Experiment gives unstrained GaN (P63mc) a volume of 11.52 Å³/atom (diffraction). Calculations on GaN (-0.8% biaxial strain in the (11-20) plane) with PET-OMat-S (machine-learned potential) yield a volume of 12 Å³/atom.

Experiment gives CuInO2 (R-3m) a volume of 13.60 Å³/atom (diffraction). With DFT (PBEsol), we obtain for delafossite CuInO2 a volume of 14 Å³/atom.

Calculations on B2NP (P-4m2, tetragonal) (-1% biaxial strain in the (001) plane) with r2SCAN meta-GGA yield a volume of 8 Å³/atom.

Experimentally, Ir3Mo (P63/mmc) has a volume of 14.29 Å³/atom (diffraction). Calculations on Ir3Mo (P-6m2, hexagonal) with DFT (PBEsol) yield a volume of 14 Å³/atom.

In experiments on KNO3 (R3m), the volume is 15.92 Å³/atom (diffraction). With DFT (PBEsol), we obtain for KNO3 (R3m, rhombohedral) a volume of 15 Å³/atom.

Calculations on AlAs2Ga2N (I-4m2, tetragonal) (+1% biaxial strain in the (001) plane) with PET-OMAD-S+D3(BJ) (machine-learned potential) yield a volume of 18 Å³/atom.

In the lab, CaSi2 (P-3m1) shows a volume of 22.25 Å³/atom (diffraction). With DFT (PBEsol), we obtain for CaSi2 (I4/mmm, tetragonal) a volume of 22 Å³/atom.

When unstrained Ag (Fm-3m) is measured, the volume is 17.05 Å³/atom (293 K, diffraction). With r2SCAN meta-GGA, we obtain for Ag (+1.5% biaxial strain in the (001) plane) (remark: doubtful: the k-mesh, or the interpolation on it, may be too coarse) a volume of 17 Å³/atom.

With DFT-LDA, we obtain for SeTeW (R3m, rhombohedral) a volume of 22 Å³/atom.

Experiment gives Zr (Im-3m) a volume of 23.72 Å³/atom (diffraction). Calculations on Zr (Fm-3m) with EAM (force field) yield a volume of 23 Å³/atom.

With DFT-LDA, we obtain for Ba3O4Sr (Pm-3m, cubic) a volume of 19 Å³/atom.

Measurements on NiSbS (P213) find a volume of 17.41 Å³/atom (diffraction). With PET-OMAD-S (machine-learned potential), we obtain for NiSbS (P213) a volume of 17 Å³/atom.

With DFT (PBE), we obtain for MoRu (R-3m, rhombohedral) a volume of 15 Å³/atom.

Experiment gives F2Sr (Fm-3m) a volume of 16.26 Å³/atom (diffraction). Calculations on cubic F2Sr with DFT (PBEsol) yield a volume of 16 Å³/atom.

Calculations on infinite-layer CaCuO2 with PET-OMAD-S (machine-learned potential) yield a volume of 11 Å³/atom.

Calculations on TiNbRu2 (P4/mmm) with MACE-MPA-0 (machine-learned potential) yield a volume of 15 Å³/atom.

In experiments on unstrained CSi (F-43m), the volume is 10.35 Å³/atom (diffraction). With r2SCAN meta-GGA, we obtain for zinc-blende CSi (+2% uniaxial strain along [110]) a volume of 11 Å³/atom.

Calculations on Sr3PbSe4 (Pm-3m) with DFT (PBEsol) yield a volume of 29 Å³/atom.

Calculations on ZrSiC2 (R3m) with r2SCAN meta-GGA yield a volume of 13 Å³/atom.

Experimentally, unstrained AlAs (F-43m) has a volume of 22.67 Å³/atom (diffraction). Calculations on AlAs (-0.8% uniaxial strain along [001]) with revPBE yield a volume of 24 Å³/atom.

Experimentally, ZnO (P63mc) has a volume of 11.80 Å³/atom (diffraction). With DFT (PBEsol), we obtain for wurtzite ZnO (P63mc) a volume of 12 Å³/atom.

In experiments on ZnAl2O4 (Fd-3m) at ambient pressure, the volume is 9.44 Å³/atom (diffraction). With rigid-ion Morse (force field), we obtain for ZnAl2O4 spinel (Fd-3m) (at 6 GPa) a volume of 9 Å³/atom.

With PBE+D3(BJ), we obtain for FIK2 (P4/mmm, tetragonal) a volume of 35 Å³/atom.

Measurements on VP (P63/mmc) find a volume of 13.62 Å³/atom (diffraction). With DFT-LDA, we obtain for NiAs-type VP (P63/mmc) a volume of 13 Å³/atom.

Calculations on N2SiZn (R-3m, rhombohedral) (+1.5% uniaxial strain along [1-100]) with SevenNet-l3i5 (machine-learned potential) yield a volume of 9 Å³/atom.

Calculations on Cd2MgS3 (Imm2) with DFT (PBE) yield a volume of 25 Å³/atom.

Calculations on AgNZn (F-43m, cubic) with r²SCAN+rVV10 yield a volume of 13 Å³/atom.

When Re (P63/mmc) at ambient pressure is measured, the volume is 14.71 Å³/atom (diffraction). Calculations on hcp Re (at 6 GPa) with EAM (force field) yield a volume of 14 Å³/atom.

When Ge (Fd-3m) at ambient pressure is measured, the volume is 22.64 Å³/atom (298 K, diffraction). With SCAN, we obtain for Ge (at 4 GPa) a volume of 22 Å³/atom.

In the lab, YGa2 (P6/mmm) at ambient pressure shows a volume of 21.05 Å³/atom (diffraction). Calculations on YGa2 (P6/mmm) (at 2 GPa) with DFT (PBEsol) yield a volume of 20 Å³/atom.

Calculations on ThCr2Si2-type As2BaPd2 (I4/mmm, tetragonal) with r2SCAN meta-GGA yield a volume of 21 Å³/atom.

Calculations on CMoRuSi (P3m1, trigonal) with r2SCAN meta-GGA yield a volume of 12 Å³/atom.